First-principles data

We ran DFT-PBEsol on the (110) surface plane of Ti2MoAl (Fm-3m, no. 225) (4.4 Å film) and found that its electronic density of states near the Fermi level (within about 0.2 eV) is 1.584 states/eV per atom.
We ran DFT-PBE on BaSn (Cmcm, no. 63) and found that its electronic density of states near the Fermi level (within about 0.2 eV) is 0.404 states/eV per atom.
When VMn2Al (Fm-3m) is measured, the ordered moment is 1.5 μB (for Mn, give or take 0.3, by neutron diffraction). We ran DFT-PBE on Heusler VMn2Al (Fm-3m, no. 225) (remark: doubtful) and found that its electronic density of states near the Fermi level (within about 0.2 eV) is 0.698 states/eV per atom, its ⟨vF⟩ is 2.210 10⁵ m/s, its spin polarization P close to the Fermi level is -96.08 % and its maximum local spin moment is 1.445 μ_B.
We ran DFT (LDA) on the (100) surface plane of Ni2Au (C2/m, no. 12) (6.5 Å film) and found that its electronic density of states near the Fermi level (within about 0.2 eV) is 1.693 states/eV per atom, its spin polarization P close to the Fermi level is -78.80 % and its maximum local spin moment is 0.696 μ_B.
We ran DFT-PBEsol on the (10-10) surface plane of CuAl3 (P-3m1, no. 164) (9.6 Å film) and found that its electronic density of states near the Fermi level (within about 0.2 eV) is 0.319 states/eV per atom.
We ran DFT-PBEsol on the (001) surface plane of Co (Fm-3m, no. 225) (5.2 Å film) and found that its electronic density of states near the Fermi level (within about 0.2 eV) is 1.524 states/eV per atom, its spin polarization P close to the Fermi level is -79.77 % and its maximum local spin moment is 1.835 μ_B.
When the (001) surface plane of PdSi (Pmmn, no. 59) (10.0 Å film) is calculated with DFT-PBEsol, the electronic density of states near the Fermi level (within about 0.2 eV) is 0.216 states/eV per atom.
When α-ZrSi (Pnma) is calculated with optB88-vdW, the electronic density of states near the Fermi level (within about 0.2 eV) is 0.254 states/eV per atom.